manganese aluminum boride MAB phase; GGA-PBE; spin polarization ratio near the Fermi energy: 30.27 %; maximum local spin moment: 0.411 Bohr magnetons; orientationally averaged unscreened plasma frequency: 2.551 eV; ρ0λ averaged over transport directions: 19.48 10⁻¹⁶ Ω m² [expt.: ordered moment = 0.71 μB (for Mn, at 1.6 K, by neutron diffraction)]
Hf2VN3 (I4/mmm), on the lattice of Hf2ZrN3; GGA-PBEsol; spin polarization ratio near the Fermi energy: 30.29 %; maximum local spin moment: 1.296 Bohr magnetons
SbFeO3 (R3c), spins ferromagnetic; DFT-LDA; spin polarization ratio near the Fermi energy: -59.26 %; maximum local spin moment: 1.975 Bohr magnetons
KLaV2O6 (P4/mmm); AM05+U (remark: doubtful); spin polarization ratio near the Fermi energy: 100 %
Hf2MnCo (No. 139); RPBE; spin polarization ratio near the Fermi energy: 10.78 %; maximum local spin moment: 0.252 Bohr magnetons
La2RuVO6 (No. 123), at 2.5 GPa; GGA-PBE; spin polarization ratio near the Fermi energy: 65.47 %
TiReSe4 (No. 187); r²SCAN+rVV10; spin polarization ratio near the Fermi energy: 66.44 %; maximum local spin moment: 0.629 Bohr magnetons
CuZn2O3 (No. 5); GGA-PBEsol; spin polarization ratio near the Fermi energy: -50.07 %
Sr2RuTaO6 (No. 123); GGA-PBE (remark: doubtful); spin polarization ratio near the Fermi energy: -44.98 %
NbVO4 (No. 65), +0.75% uniaxial strain along [001]; GGA-PBEsol; spin polarization ratio near the Fermi energy: 83.84 %; maximum local spin moment: 1.510 Bohr magnetons; uniaxial stress σ (positive in tension): 1.859 GPa
HfTaV2S8 (No. 10); r²SCAN; spin polarization ratio near the Fermi energy: 74.46 %; maximum local spin moment: 1.442 Bohr magnetons
Na2ZnVO4 (No. 187); PW91 (remark: doubtful); spin polarization ratio near the Fermi energy: -13.81 %; maximum local spin moment: 0.216 Bohr magnetons